First-principles data

AgTe (Pnma) was studied in HSEsol, where its heat of formation equals -0.11 eV atom⁻¹.

Within BLYP, rock-salt strontium monoselenide (Fm-3m) is found to have a calculated bandgap energy of 2.45 eV. When it is measured, the optical gap is 3.73 eV (NaCl type, 300 K, absorption edge).

3R-zirconium(II) chloride (R3m) was studied in DFT-PBE, where its heat of formation equals -1.71 eV atom⁻¹. When ZrCl2 (phase not stated) is measured, the formation enthalpy is -502 kJ/mol (298.15 K).

Within optB88-vdW, Ru2TiGe (Fm-3m) is found to have a heat of formation of -0.67 eV atom⁻¹.

K2AgIn3Se6 (C2/c) was studied in revPBE, where its unit cell dimension a equals 12.116 Å, its b equals 12.072 Å, its cell length c equals 22.172 Å and its lattice angle β equals 98.18 degrees.

Within AM05, epsilon-FeSi (P213) is found to have a bulk modulus of 244 GPa. When it is measured, the bulk modulus is 178 GPa (X-ray diffraction in a diamond anvil cell).

Within revTPSS, B2 ScCu (Pm-3m) is found to have a heat of formation of -0.24 eV atom⁻¹.

Within DFT (r2SCAN), HgCdSBr (Cmmm) is found to have a heat of formation of -0.36 eV atom⁻¹.

Within DFT-PBEsol, monoclinic GaTe (C2/m) is found to have a heat of formation of -0.32 eV atom⁻¹. Measurements on it find a formation enthalpy of -0.40835 eV/atom (298 K, calorimetry).

Within PBE+D3, chromium monosulfide (C2/c) (remark: D3 may have made this false) is found to have an atomic volume of 15.9 A^3/atom. When CrS (P63/mmc) is measured, the volume is 14.81 Å³/atom (diffraction).

NaAlGe (P4/nmm) was studied in DFT-PBE, where its atomic volume equals 21.7 A^3/atom. Experimentally, it has a volume of 21.46 Å³/atom (diffraction).

Within hybrid DFT (HSE06), Cs2Ba3(P2O7)2 (P212121) is found to have a unit cell dimension a of 9.000 Å, a b of 9.757 Å and a cell length c of 18.828 Å. In the lab, it shows a = 9.017, b = 9.606, c = 18.689 Å (296 K, diffraction, on the paper's own axes).